Simulation summary

Formula; Space group; System; Theory; Remark; Result; experiment
monoclinic CaHfSi2O7; C2; -; LDA; -; "mean electronic dielectric constant ε∞ 3.316; n_avg (long-wavelength limit, mean over directions) 1.821"; -
rhombohedral Sr2AsCl; R-3m; -; PBEsol; doubtful; "mean electronic dielectric constant ε∞ 6.040; n_avg (long-wavelength limit, mean over directions) 2.458"; -
tetragonal In2B3N5; I-4m2; P = 2 GPa; AM05; doubtful; "mean electronic dielectric constant ε∞ 8.283; n_avg (long-wavelength limit, mean over directions) 2.878"; -
thortveitite-type Sc2Ge2O7; -; -; EV93; -; "mean electronic dielectric constant ε∞ 3.680; n_avg (long-wavelength limit, mean over directions) 1.918"; refractive index = 1.847
YAuTe2; R-3m; -; EV93; -; "mean electronic dielectric constant ε∞ 7.266; n_avg (long-wavelength limit, mean over directions) 2.696"; -
In4BrCl3; Cm; -; PBEsol; doubtful; "mean electronic dielectric constant ε∞ 7.744; n_avg (long-wavelength limit, mean over directions) 2.783"; -
monoclinic GaPS2Se2; C2; lattice parameters set to InPS2Se2 values; N12; -; "mean electronic dielectric constant ε∞ 5.603; n_avg (long-wavelength limit, mean over directions) 2.367"; -
CaIn2PbIBr5; P1; -; PBEsol; -; "mean electronic dielectric constant ε∞ 4.660; n_avg (long-wavelength limit, mean over directions) 2.159"; -
trirutile ZnTa2O6; -; -; r2SCAN+D3(BJ); -; "mean electronic dielectric constant ε∞ 5.110; n_avg (long-wavelength limit, mean over directions) 2.261; signed birefringence (nε − nω) 0.080"; -
monoclinic K2NaN9 (potassium sodium nitride); C2/m; -; PBEsol; -; "mean electronic dielectric constant ε∞ 2.280; n_avg (long-wavelength limit, mean over directions) 1.510"; -
cubic Ca4PoTe3; Pm-3m; -; PBEsol; -; "mean electronic dielectric constant ε∞ 7.115; n_avg (long-wavelength limit, mean over directions) 2.667; signed birefringence (nε − nω) 0.000"; -
monoclinic Cs4AuIBrCl; P2/m; -; r2SCAN; -; "mean electronic dielectric constant ε∞ 2.725; n_avg (long-wavelength limit, mean over directions) 1.651"; -
monoclinic Sr4YSc7O16 (strontium yttrium scandium oxide); Pm; -; r2SCAN+D3(BJ)-ATM; -; "mean electronic dielectric constant ε∞ 4.146; n_avg (long-wavelength limit, mean over directions) 2.036"; -
chalcopyrite AgGaS2; I-42d; +0.75% uniaxial strain along [001]; PBEsol; doubtful; "mean electronic dielectric constant ε∞ 7.617; n_avg (long-wavelength limit, mean over directions) 2.760"; "unstrained AgGaS2 (I-42d): electronic permittivity = 5.7 (optical reflectivity); unstrained AgGaS2 (chalcopyrite, I-42d): refractive index = 2.4"
orthorhombic ordered AlAs0.6Sb0.4; Imm2; -; PBEsol; doubtful; "mean electronic dielectric constant ε∞ 10.84; orientation-averaged phonon thermal conductivity at room temperature 26.02 W/mK; κl,avg (300 K, no isotope scattering) 26.29 W/mK; n_avg (long-wavelength limit, mean over directions) 3.293"; -
monoclinic ordered Cs0.75Rb0.25PbBr3; Pm; -; PBEsol; -; "mean electronic dielectric constant ε∞ 4.100; n_avg (long-wavelength limit, mean over directions) 2.025"; -